First-principles data

Q: What does DFT-r2SCAN give for ZrNb2N3 (space group #12)?
A: The volume per atom is 11.3 Å^3/atom.

Task: estimate the DFT-PBEsol result for ZnHgF3 (space group #167).
Answer: volume per atom 13.2 Å^3/atom

Task: estimate the PET-OMat-S (machine-learned potential) result for WO2Se (space group #123).
Answer: volume per atom 18.7 Å^3/atom

Task: estimate the SevenNet-l3i5 (machine-learned potential) result for Pt2GeSi (space group #11).
Answer: volume per atom 16.3 Å^3/atom

Task: estimate the PBE+D3(BJ) result for AlB5N3P3 (space group #38).
Answer: volume per atom 11.8 Å^3/atom

Task: estimate the PET-OMat-S+D3(BJ) (machine-learned potential) result for tetragonal BaTiO3 (space group P4mm) (+1.6% biaxial strain in the (110) plane).
Answer: volume per atom 13.4 Å^3/atom
Experiment gives unstrained BaTiO3 (P4mm) a volume of 12.85 Å³/atom (diffraction).

Q: What does DFT-PBEsol give for MgHg2Te3 (space group I-4m2) (-0.8% uniaxial strain along [110])?
A: The volume per atom is 34.1 Å^3/atom.

Q: What does DFT-PBE give for Cr3Pd3C (space group I-42d)?
A: The volume per atom is 13.1 Å^3/atom.

Task: estimate the EAM (force field) result for Ag3Au5 (space group #139) (biaxially strained by +1% in the (110) plane).
Answer: volume per atom 16.8 Å^3/atom

Q: What does r²SCAN+D3(BJ) give for Mg2SSe (space group #115) (+0.8% axial strain in the [001] direction)?
A: The volume per atom is 24.1 Å^3/atom.

Q: What does DFT-PBEsol give for Hf5Ge3 (space group P63/mcm)?
A: The volume per atom is 18.7 Å^3/atom.

Task: estimate the PET-MAD-S 1.6 (machine-learned potential) result for CSi4 (space group Imma).
Answer: volume per atom 15.6 Å^3/atom

Q: What does DFT-PBE give for C5Si (space group #156)?
A: The volume per atom is 7.3 Å^3/atom.

Task: estimate the PET-OMat-S (machine-learned potential) result for Al8As7Sb (space group Pm) (+2% biaxial strain in the (001) plane).
Answer: volume per atom 24.9 Å^3/atom

Task: estimate the MACE-MPA-0 (machine-learned potential) result for α-tin (space group #227).
Answer: volume per atom 35.8 Å^3/atom
In the lab, Sn (Fd-3m) shows a volume of 34.19 Å³/atom (diffraction).

Q: What does DFT-r2SCAN give for Hf2Nb3C2N3 (space group #160) (under an applied pressure of 6 GPa)?
A: The volume per atom is 11.1 Å^3/atom.

Task: estimate the SevenNet-0 (machine-learned potential) result for strontium magnesium fluoride (space group #36).
Answer: volume per atom 13.9 Å^3/atom
Measurements on SrMgF4 (P21) find a volume of 13.31 Å³/atom (298 K, diffraction).

Task: estimate the PET-OMat-S (machine-learned potential) result for Si8C7Ge (space group #6).
Answer: volume per atom 11.5 Å^3/atom

Q: What does DFT-PBE give for InGaAl2P3As (space group #25)?
A: The volume per atom is 22.8 Å^3/atom.

Q: What does PBE+U give for KNiAs3O9 (space group P-6c2)?
A: The volume per atom is 15.7 Å^3/atom.

Q: What does MACE-MPA-0+D3(BJ) (machine-learned potential) give for MgZnO2 (space group #164)?
A: The volume per atom is 9.7 Å^3/atom.

Q: What does DFT-PBEsol give for B6O (space group R-3m) (+1.6% uniaxial strain along [1-100])?
A: The volume per atom is 7.4 Å^3/atom.
As measured, unstrained B6O (R-3m) has a volume of 7.34 Å³/atom (diffraction).

Q: What does DFT-PBE give for TaNbN2 (space group #174)?
A: The volume per atom is 11.6 Å^3/atom.

Q: What does MACE-MPA-0 (machine-learned potential) give for Sn3GeSi2N8 (space group Pm)?
A: The volume per atom is 13.8 Å^3/atom.

Task: estimate the DFT-PBE result for Na3HfF8 (space group Cmcm).
Answer: volume per atom 16.1 Å^3/atom

Q: What does DFT-PBE give for Zn2STe (space group #160)?
A: The volume per atom is 24.9 Å^3/atom.

Q: What does DFT-PBEsol give for CdCu5O6 (space group #8)?
A: The volume per atom is 11.6 Å^3/atom.

Task: estimate the MACE-MPA-0 (machine-learned potential) result for PbAl2ZrO6 (space group I-42m).
Answer: volume per atom 10.8 Å^3/atom

Q: What does SevenNet-0 (machine-learned potential) give for YScIn2N4 (space group #8)?
A: The volume per atom is 13.1 Å^3/atom.

Q: What does MACE-MPA-0 (machine-learned potential) give for Sn3Ge2Si (space group #156)?
A: The volume per atom is 28.6 Å^3/atom.

Task: estimate the rVV10 result for Mn2PI (space group #156).
Answer: volume per atom 24.3 Å^3/atom

Task: estimate the r²SCAN+rVV10 result for TiSnS3Se (space group #156).
Answer: volume per atom 22.0 Å^3/atom